Calculated properties

| Crystal | Symmetry | System | Method | Result | experiment |
|---|---|---|---|---|---|
| AsMn2PS6 | - | two-dimensional structure | LDA | net spin moment 0.40 Bohr magnetons per atom | - |
| TiSiO4 | P63mc | - | PBEsol | ΔHf -2.87 eV/atom | - |
| Ge4Ni3Pd | No. 6 | - | PBE | near-Fermi-level density of states (DOS, window half-width ≈ 0.2 eV) 0.323 states/eV per atom | - |
| fluorite-type copper dialuminide | - | - | EAM (force field) | cell volume per atom 17.0 Å^3/atom | CuAl2 (I4/mcm): volume 14.96 Å³/atom (diffraction) |
| Ge2Ru2Th | No. 139 | - | PBEsol | elastic stiffness coefficient c33 260.6 GPa; elastic stiffness coefficient c44 76.49 GPa; ν_VRH 0.306; longitudinal sound speed in the polycrystalline material 4.996 km/s; polycrystalline transverse sound velocity 2.643 km/s; Debye temperature ΘD from the average sound velocity 336.6 K | - |
| GeSi2Sn | No. 25 | under biaxial strain of +2% in the (001) plane | GFN1-xTB (tight binding) | E_strain 5.538 meV atom⁻¹; direction-averaged in-plane stress σip (positive for tension) 1.754 GPa | - |
| Cu3Fe3Se4 | No. 8 | - | PET-OMat-S (machine-learned potential) | ΔHf 0.00 eV/atom | - |
| L12 Cu3Pt | - | - | PBEsol | cell length a 3.668 angstrom; ρ 12.97 g/cm^3; mean NN distance 2.594 angstrom | a = 3.682 Å (ordered Cu3Au type) |
| AlInO3 | R-3c | +1% biaxial strain in the (0001) plane | PBE | E_strain 2.751 meV atom⁻¹; direction-averaged in-plane stress σip (positive for tension) 4.532 GPa | - |
| Ga2N5Sc2Y | No. 44 | [001] axis strained uniaxially by -0.8% | r2SCAN | cell volume per atom 11.4 Å^3/atom | - |
| In2N3Sb3Sc4 | No. 156 | constrained to the In2Al4N3Sb3 lattice | r2SCAN+rVV10 | calculated electronic band gap 0.00 eV | - |
| CHfSiTi | No. 160 | - | SevenNet-l3i5 (machine-learned potential) | polycrystalline shear modulus in the Voigt-Reuss-Hill approximation 74.16 GPa; E_Hill 194.1 GPa; elastic stiffness coefficient c11 267.6 GPa; elastic stiffness coefficient c12 106.9 GPa; elastic stiffness coefficient c13 126.1 GPa; elastic stiffness coefficient c33 267.6 GPa | - |
| BaNbO6PbZr | No. 216 | - | MACE-MPA-0 (machine-learned potential) | cell volume per atom 14.7 Å^3/atom | - |
| HfO6Pb4 | No. 167 | - | SCAN | orientationally averaged effective hole mass (harmonic average) 0.816 m_e | - |
| HfSiO4 (hafnium silicate) | No. 26 | - | PBE | orientationally averaged effective hole mass (harmonic average) 3.259 m_e | - |
| GeSi | No. 156 | [0001] axis strained uniaxially by -2% | GFN1-xTB (tight binding) | lowest zone-centre optic mode frequency (negative when imaginary) 53.45 cm-1 | - |
| Sc2YAlO6 | R3 | - | MACE-MPA-0 (machine-learned potential) | polycrystalline shear modulus in the Voigt-Reuss-Hill approximation 81.85 GPa; E_Hill 209.3 GPa; elastic stiffness coefficient c11 308.8 GPa; elastic stiffness coefficient c12 137.5 GPa; elastic stiffness coefficient c13 92.73 GPa; elastic stiffness coefficient c33 201.2 GPa | - |
| AlB5N6 | No. 156 | - | r2SCAN | calculated direct band gap 5.224 eV | - |
| AsILuRb | No. 160 | - | PBEsol | cell length a 4.263 angstrom; lattice parameter c 25.06 angstrom; ρ 5.838 g/cm^3; mean NN distance 3.017 angstrom; min. Lu–1NN distance 2.727 angstrom; longest Lu bond length in the first coordination shell 2.727 angstrom | - |
| GaN2Sc | No. 115 | - | LDA | effective mass of electrons 0.35 m_e | - |
| Ag5CuSn6 | P-3m1 | - | PBE+D3(BJ) | near-Fermi-level density of states (DOS, window half-width ≈ 0.4 eV) 0.337 states/eV per atom | - |
| KS2Sb | No. 15 | - | PBEsol | cell volume per atom 28.6 Å^3/atom | - |
| Lu2Ni3Si5 | No. 72 | - | revPBE | cell volume per atom 14.9 Å^3/atom | - |
| GeMg4O8Si | No. 156 | under biaxial strain of +1.5% in the (0001) plane | PBE | strain perpendicular to the (0001) plane -0.534 % | - |